crystal & symmetry & system & expt. & method & result \\
\hline
InB3P4 & R3m, no. 160 & under 10 GPa & - & r2SCAN meta-GGA & lattice parameter a 3.094 Å; lattice parameter c 38.63 Å; mass density 4.218 g/cm3; average nearest-neighbor distance 1.989 Å; avg. 1NN shell distance (P site) 1.908 Å \\
h-BN & P63/mmc & -0.75% uniaxial strain along [1-100] & unstrained BN (hexagonal, P63/mmc): density 2.25 g/cm³ (theoretical); unstrained BN (hexagonal, graphite-like, P63/mmc): a = 2.504, c = 6.674 Å & r2SCAN+rVV10 & lattice parameter a 2.488 Å; mass density 2.346 g/cm3; average nearest-neighbor distance 1.436 Å; shortest B nearest-neighbour distance 1.436 Å; maximum first-shell B–neighbour separation r_max 1.441 Å; average lateral strain 0.089 % \\
ordered MgSe0.75Te0.25 & Cm, no. 8 & -1% uniaxial deformation along [010] & - & r2SCAN meta-GGA & lattice parameter a 15.85 Å; b-axis lattice constant 4.271 Å; lattice parameter c 7.488 Å; mass density 3.429 g/cm3; average nearest-neighbor distance 2.600 Å; shortest Mg nearest-neighbour distance 2.567 Å \\
BiSb3Se4Te2 & Pm & - & - & r2SCAN+D3(BJ) & lattice parameter a 7.208 Å; b-axis lattice constant 4.133 Å; lattice parameter c 10.20 Å; mass density 6.437 g/cm3; average nearest-neighbor distance 2.811 Å; cell angle beta (conventional cell) 103.5 degrees \\
Cd4HgSeTe4 & I-4 & - & - & HSE06 hybrid DFT & lattice parameter a 10.24 Å; lattice parameter c 6.480 Å; mass density 6.058 g/cm3; average nearest-neighbor distance 2.757 Å \\
potassium aluminum fluoride (K2AlF5) & P4/mmm, no. 123 & - & a = 5.97, c = 3.7 Å (K2AlF5-1, Cs2MnF5 type, approximate, rounded value); K2AlF5 (K2AlF5-2, orthorhombic Pbcn): density 2.959 g/cm³ (single crystal, 293 K, X-ray density, single-crystal X-ray diffraction) & r2SCAN meta-GGA & lattice parameter a 5.901 Å; lattice parameter c 3.690 Å; mass density 2.587 g/cm3; average nearest-neighbor distance 2.048 Å \\
LiCa2NTe & P4/mmm & - & - & r2SCAN meta-GGA & lattice parameter a 4.888 Å; lattice parameter c 4.269 Å; mass density 3.724 g/cm3; average nearest-neighbor distance 2.480 Å \\
HfNb3CN3 & Amm2 & - & - & r2SCAN meta-GGA & lattice parameter a 3.157 Å; b-axis lattice constant 6.308 Å; lattice parameter c 8.980 Å; mass density 9.495 g/cm3; average nearest-neighbor distance 2.190 Å \\
intermetallic SrPd2Sn2 & P-1, no. 2 & - & - & DFT (PBEsol) & lattice parameter a 4.772 Å; b-axis lattice constant 4.760 Å; lattice parameter c 6.275 Å; mass density 7.666 g/cm3; average nearest-neighbor distance 2.763 Å; average nearest-neighbor distance around Sr (CN = 18) 3.614 Å \\
Li3BrICl & Cc, no. 9 & - & - & r2SCAN meta-GGA & lattice parameter a 7.261 Å; b-axis lattice constant 12.51 Å; lattice parameter c 7.225 Å; mass density 2.825 g/cm3; average nearest-neighbor distance 2.470 Å; cell angle beta (conventional cell) 109.6 degrees \\
tantalum nickel silicide (TaNiSi) & F-43m, no. 216 & under 10 GPa & - & r2SCAN meta-GGA & lattice parameter a 5.546 Å; mass density 10.43 g/cm3; average nearest-neighbor distance 2.401 Å; shortest Ta nearest-neighbour distance 2.401 Å; maximum first-shell Ta–neighbour separation r_max 2.401 Å; dilatation ΔV/V -4.402 % \\
FeK2GeTe4 & I-42m, no. 121 & - & - & r2SCAN meta-GGA & lattice parameter a 8.593 Å; lattice parameter c 7.121 Å; mass density 4.529 g/cm3; average nearest-neighbor distance 2.870 Å; shortest Ge nearest-neighbour distance 2.653 Å; maximum first-shell Ge–neighbour separation r_max 2.653 Å \\
Ni3InSn2 & P6/mmm & -1.5% biaxial strain in the (0001) plane & - & r2SCAN meta-GGA & lattice parameter a 5.197 Å; lattice parameter c 4.266 Å; mass density 8.791 g/cm3; average nearest-neighbor distance 2.602 Å; shortest Sn nearest-neighbour distance 2.608 Å; maximum first-shell Sn–neighbour separation r_max 2.608 Å \\
titanium platinum silicide (TiPtSi) & Pnma, no. 62 & - & a = 6.336, b = 3.802, c = 7.337 Å (powder XRD, on the paper's own axes) & DFT (PBEsol) & lattice parameter a 6.302 Å; b-axis lattice constant 3.779 Å; lattice parameter c 7.327 Å; mass density 10.32 g/cm3; average nearest-neighbor distance 2.463 Å \\
Hf6TeSe3 & Amm2 & +1% biaxial strain in the (001) plane & - & r2SCAN+D3(BJ) & lattice parameter a 5.096 Å; b-axis lattice constant 5.096 Å; lattice parameter c 17.21 Å; mass density 10.67 g/cm3; average nearest-neighbor distance 2.770 Å; shortest Te nearest-neighbour distance 2.891 Å \\
Cd3HgSb4As4 & R3m & - & - & r2SCAN meta-GGA & lattice parameter a 7.820 Å; lattice parameter c 17.41 Å; mass density 7.155 g/cm3; average nearest-neighbor distance 2.825 Å; shortest Cd nearest-neighbour distance 2.933 Å; maximum first-shell Cd–neighbour separation r_max 3.232 Å \\
intermetallic FePtNi10 & C2/m, no. 12 & -0.8% uniaxial deformation along [010] & - & r2SCAN meta-GGA & lattice parameter a 7.128 Å; b-axis lattice constant 7.041 Å; lattice parameter c 5.598 Å; mass density 10.45 g/cm3; average nearest-neighbor distance 2.463 Å; shortest Pt nearest-neighbour distance 2.505 Å \\
intermetallic HfTiCu & P4/nmm, no. 129 & - & - & r2SCAN meta-GGA & lattice parameter a 3.068 Å; lattice parameter c 10.72 Å; mass density 9.536 g/cm3; average nearest-neighbor distance 2.722 Å \\
yttrium gold silicide (YAuSi) & P-6m2, no. 187 & - & - & DFT (PBEsol) & lattice parameter a 4.274 Å; lattice parameter c 3.742 Å; mass density 8.806 g/cm3; average nearest-neighbor distance 2.677 Å \\
Sn5GeSi3C3 & Cm, no. 8 & under biaxial strain of +1% in the (010) plane & - & r2SCAN meta-GGA & lattice parameter a 6.739 Å; b-axis lattice constant 11.49 Å; lattice parameter c 6.838 Å; mass density 5.219 g/cm3; average nearest-neighbor distance 2.238 Å; shortest Si nearest-neighbour distance 2.334 Å \\
BeCd3S2Te2 & P3m1, no. 156 & under 6 GPa & - & HSE06 hybrid DFT & lattice parameter a 4.063 Å; lattice parameter c 13.73 Å; mass density 5.631 g/cm3; average nearest-neighbor distance 2.390 Å; ⟨d_NN⟩ (Be site, 4-fold coordination) 2.361 Å \\
ordered In0.5Al0.5N & Pmn2_1, no. 31 & -1.6% uniaxial deformation along [010] & - & r2SCAN meta-GGA & lattice parameter a 3.314 Å; b-axis lattice constant 5.767 Å; lattice parameter c 5.305 Å; mass density 5.562 g/cm3; average nearest-neighbor distance 1.938 Å; shortest N nearest-neighbour distance 1.853 Å \\
lanthanum hafnium niobium oxide (LaHfNbO6) & P-31c, no. 163 & under biaxial strain of -0.5% in the (0001) plane & - & r2SCAN meta-GGA & lattice parameter a 5.366 Å; lattice parameter c 10.29 Å; mass density 6.550 g/cm3; average nearest-neighbor distance 2.052 Å; shortest Hf nearest-neighbour distance 2.073 Å; maximum first-shell Hf–neighbour separation r_max 2.073 Å \\
CuSr2O2Se & P4/mmm, no. 123 & - & - & r2SCAN meta-GGA & lattice parameter a 3.911 Å; lattice parameter c 6.954 Å; mass density 5.461 g/cm3; average nearest-neighbor distance 2.387 Å; average nearest-neighbor distance around Sr (CN = 4) 2.581 Å \\